First-principles data

A (101) thin film of ZrCo₂Ni₄ (slab thickness of about 11 Å, indexed in the ordered cell, Ni atoms nearest the surface replaced with Pt) was studied in HSE, where its theoretical band gap equals 0.0 eV.

Within r²SCAN, BiPS in Pnma is found to have a theoretical band gap of 0.0 eV.

Au₄Ag₅ in I4/mmm, No. 139 was studied in mBEEF, where its theoretical band gap equals 0.0 eV.

When Ga2O3 (beta, monoclinic, C2/m) is measured, the band gap is 4.6 eV (powder, 300 K, diffuse reflectance). Rh2O3(II)-type Ga₂O₃ was studied in HSE, where its theoretical band gap equals 4.3 eV.

A (110) thin film of InP (roughly 10 angstroms thick) was studied in DFT-LDA, where its theoretical band gap equals 1.0 eV.

Within GGA-PBEsol, a (110)-oriented surface of Ti₂GeSi₃ in Pmm2, No. 25 (9.0 Å thick) is found to have a theoretical band gap of 0.0 eV.

Within HSE, the (100) surface of YGa4 in Imma (4.4 Å film) is found to have a theoretical band gap of 0.0 eV.

SrPd2Sb in Pnma was studied in HSE, where its theoretical band gap equals 0.0 eV.

Within HSE, a (110)-oriented surface of Sc₂Cu₂Sn in Cmmm, No. 65 (3.9 Å thick) is found to have a theoretical band gap of 0.0 eV.

Within SOGGA, L12 Pt₃Ag in Pm3̄m, No. 221 is found to have a theoretical band gap of 0.0 eV.

A (010)-oriented surface of TaMo in C2/m, No. 12 (9.0 Å thick) was studied in HSE, where its theoretical band gap equals 0.0 eV.

Within HSE, a (001)-oriented surface of TlCO₂H in Pnna, No. 52 (5.8 Å thick) is found to have a theoretical band gap of 4.0 eV.

Au4Ag2Cd2Sn in C2/m was studied in r²SCAN, where its theoretical band gap equals 0.0 eV.

Within r²SCAN, BaAg₂VSe₂S₂ in C2, No. 5 is found to have a theoretical band gap of 0.0 eV.

Within GGA-PBEsol, a (010)-oriented surface of Nb₂TiC₃ in C2/m, No. 12 (4.7 Å thick) is found to have a theoretical band gap of 0.0 eV.

Within r²SCAN, SbP3 in R3 is found to have a theoretical band gap of 1.0 eV.

Within HSE, PbGe₅SSe₅ in Pm, No. 6 is found to have a theoretical band gap of 0.5 eV.

Within HISS, UTi2O6 in C2/m (remark: doubtful) is found to have a theoretical band gap of 2.4 eV.

A (100)-oriented surface of IrPt in P4/nmm, No. 129 (9.6 Å thick) was studied in HISS+SOC, where its theoretical band gap equals 0.0 eV.

Within GGA-PBEsol, a (100) thin film of CaCu₉Cd₂ (~8 Å thick, outermost Cd replaced by Zn) is found to have a theoretical band gap of 0.0 eV.

Within HSE12, a (110)-oriented surface of Mg₃Pb₄Se₇ in C2/m, No. 12 (8.0 Å thick) is found to have a theoretical band gap of 2.7 eV.

Within HSE, TaNbNi2Al4 in Cm is found to have a theoretical band gap of 0.0 eV.

Within HSE, a (100) thin film of SrAg₂GaS₄ (slab thickness of about 10 Å, indexed in the ordered cell, S atoms nearest the surface replaced with Se) is found to have a theoretical band gap of 0.0 eV.

YHfP₂ in R3̄m, No. 166 was studied in DFT-LDA, where its theoretical band gap equals 0.0 eV.

Within PBEsol+U, H₂MnOCl₂ in Pnma, No. 62 is found to have a theoretical band gap of 4.2 eV.

Sn₄Se₅ in I4/m, No. 87 was studied in HSE, where its theoretical band gap equals 0.0 eV.

A (110)-oriented surface of Y₂NiIn in P4/mmm, No. 123 (9.6 Å thick) was studied in DFT-LDA, where its theoretical band gap equals 0.0 eV.

The (100) surface of AgZnPO4 in I-4 (5.1 Å film) was studied in HSEsol, where its theoretical band gap equals 3.9 eV.

Within HSE, a (100)-oriented surface of HfMoN in P4/nmm, No. 129 (9.5 Å thick) is found to have a theoretical band gap of 0.0 eV.

Within GGA-PBEsol, the (100) surface of MgLaNO in Pca21 (14.2 Å film) is found to have a theoretical band gap of 1.5 eV.

Experiment gives In3GaAs4 (alloy, F-43m) a band gap of 0.57 eV (13 K, photoluminescence). In₃GaAs₄ in P3m1, No. 156 was studied in r²SCAN, where its theoretical band gap equals 0.0 eV.

A (101̄0) thin film of CaLa₂Te₃ (~12 Å thick ({211} of the parent cubic lattice), outermost La replaced by Lu) was studied in HISS, where its theoretical band gap equals 0.0 eV.